hybrid DFT (HSE06) gives MnRb2GeS4 in I-42m, #121 a V/N of 26.4 Å^3/atom.
DFT (r2SCAN) predicts that AlTi5C2 in P-6m2, #187 has a density of states N(E) averaged over approximately EF ± 0.2 eV of 0.424 states/eV per atom.
rVV10 gives MoTiW2Se8 in Pmm2, #25 (+2.25% shear strain between [010] and [100]) a density of states N(E) averaged over approximately EF ± 0.4 eV of 0.375 states/eV per atom, an E_strain of 0.373 meV atom⁻¹ and a τ of 0.241 GPa.
DFT (LDA) gives HgYCsBr6 in P312, #149 (remark: doubtful: it relaxed to a cell whose proportions differ from the given one's by over 8%; without LO-TO splitting) a top zone-centre optical mode of 205 1/cm.
hybrid DFT (HSE06) gives CuLi4NBrCl in Imm2, #44 a calculated direct band gap of 2.513 eV.
DFT (r2SCAN) predicts that Co2CsP2 in I4/mmm, #139 (-1.6% uniaxial strain along [001]) has a density of states N(E) averaged over approximately EF ± 0.2 eV of 0.472 states/eV per atom, an E_strain of 1.317 meV atom⁻¹ and a tension-positive uniaxial stress of -1.287 GPa.
DFT (r2SCAN) predicts that K3O4F in I4/mmm, #139 (remark: without LO-TO splitting) has a top zone-centre optical mode of 1223 1/cm.
PET-OMat-S (machine-learned potential) predicts that BaPt2In in R-3m has a K0 of 48 GPa.
DFT (r2SCAN) predicts that Pb7S2SeTe4 in R3m, #160 has a calculated direct band gap of 0.799 eV.
PET-OMat-S (machine-learned potential) gives SnIrV in F-43m, #216 a polycrystalline shear modulus in the Voigt-Reuss-Hill approximation of 32.70 GPa, a modulus of elasticity (Hill average) of 91.31 GPa, an elastic constant C11 of 202.2 GPa, an elastic constant C12 of 119.0 GPa, an elastic constant C44 of 27.80 GPa and a Poisson's ratio νH in the Hill approximation of 0.396.
DFT (LDA) predicts that PbCdSn2Se4 in C2/m has a V/N of 25.2 Å^3/atom.
DFT-PBEsol predicts that Si7C in Amm2 (-2% biaxial strain in the (010) plane) has a V/N of 16.8 Å^3/atom.
DFT (r2SCAN) predicts that NbBiO4 in I41/a, #88 has a V/N of 13.4 Å^3/atom. In the lab, NbBiO4 (P-1) shows a volume of 13.55 Å³/atom (diffraction).
DFT (LDA) gives MnAs2 in Pnnm, #58 a density of states N(E) averaged over approximately EF ± 0.2 eV of 0.424 states/eV per atom, a degree of spin polarisation around EF of -86.52 % and a maximum atom-resolved spin moment of 1.004 μB.
optPBE-vdW predicts that Ti6Zn2C in P4/mmm has an enthalpy of formation of -0.33 eV/atom.
PET-OMat-S (machine-learned potential) predicts that CoSn2 in I4/mcm (+1.2% uniaxial strain along [100]) has a lowest zone-center optical phonon frequency (negative if imaginary) of 95.68 1/cm.
hybrid DFT (HSE06) predicts that BAl2N3 in Cc, #9 (-1% biaxial strain in the (100) plane) has a calculated bandgap energy of 4.18 eV.
GAM predicts that chalcopyrite ZnSiN2 (remark: doubtful: it includes the strain energy of another functional's geometry) has an enthalpy of formation of -0.48 eV/atom.
HSE12s+SOC gives ZnAl in Cm, #8 a calculated bandgap energy of 0.00 eV.
DFT-PBEsol gives Sn2HfGeO8 in Cmm2, #35 (remark: without LO-TO splitting) a top zone-centre optical mode of 770 1/cm.
MACE-MPA-0 (machine-learned potential) predicts that MgAg6Al in P-6m2 has an enthalpy of formation of -0.12 eV/atom.
RPA@r2SCAN gives SnHf2 in Cmmm, #65 an enthalpy of formation of -0.33 eV/atom.
N12 gives SnNbHf in I4/mmm, #139 a density of states N(E) averaged over approximately EF ± 0.2 eV of 0.525 states/eV per atom, a polycrystalline shear modulus in the Voigt-Reuss-Hill approximation of 46.75 GPa, a modulus of elasticity (Hill average) of 126.5 GPa, an elastic constant C11 of 168.4 GPa, an elastic constant C12 of 153.4 GPa and an elastic constant C13 of 98.50 GPa.
DFT (r2SCAN) predicts that Zn3CdSe3Te in P3m1, #156 (+0.75% uniaxial strain along [11-20]) has a V/N of 25.7 Å^3/atom.
hybrid DFT (HSE06) predicts that rock-salt CdO (-1.6% biaxial strain in the (001) plane) (remark: without LO-TO splitting) has a top zone-centre optical mode of 293 1/cm. When unstrained CdO (rocksalt, Fm-3m) is measured, the highest zone-centre phonon is 262 cm⁻¹ (infrared measurements).
DFT (r2SCAN) predicts that SnPb4S4Se in R-3m, #166 (-2% biaxial strain in the (0001) plane) has a unit cell dimension a of 4.146 Å, a c lattice constant of 52.88 Å, a mass per unit volume of 7.307 g/cm3, a mean NN distance of 2.958 Å, a minimum distance from Se to its nearest neighbors of 3.046 Å and a maximum distance from Se to its first-shell neighbors of 3.046 Å.
MS-PBEl gives Ta2Se5 in C2/m, #12 an enthalpy of formation of -0.36 eV/atom.
RPA@r2SCAN predicts that alpha-PbO2-type SiO2 has an enthalpy of formation of -2.89 eV/atom. In experiments on SiO2 (phase not stated), the formation enthalpy is -910.7 kJ/mol (298 K).
DFT-PBEsol predicts that GaB in R3m, #160 has a ρλ perpendicular to the c-axis of 9.546 10⁻¹⁶ Ω m² and a ρλ along the c-axis of 6.704 10⁻¹⁶ Ω m².
DFT (r2SCAN) gives Au3CuY2Mg2 in I4mm, #107 a density of states N(E) averaged over approximately EF ± 0.2 eV of 0.490 states/eV per atom.
DFT-PBEsol predicts that Hg2Cd2Mg2Te3S3 in C2, #5 has a hole effective mass mh* harmonically averaged over directions of 0.354 mₑ, a polycrystalline shear modulus in the Voigt-Reuss-Hill approximation of 14.85 GPa, a modulus of elasticity (Hill average) of 40.30 GPa, a highest phonon frequency at q = 0 for the cell used in the calculation of 338.0 1/cm, an enthalpy of mixing ΔH_mix from the Imm2 end members MgCdHgS3 and MgCdHgTe3 of 20.32 meV atom⁻¹ and a Poisson's ratio νH in the Hill approximation of 0.357.
DFT (r2SCAN) predicts that AuAg2Pt3Ca3Sr3 in C2, #5 has a unit cell dimension a of 9.972 Å, a lattice parameter b of 11.19 Å, a c lattice constant of 6.138 Å, a mass per unit volume of 7.276 g/cm3, a mean NN distance of 2.955 Å and a conventional unit cell angle β of 113.0 degrees.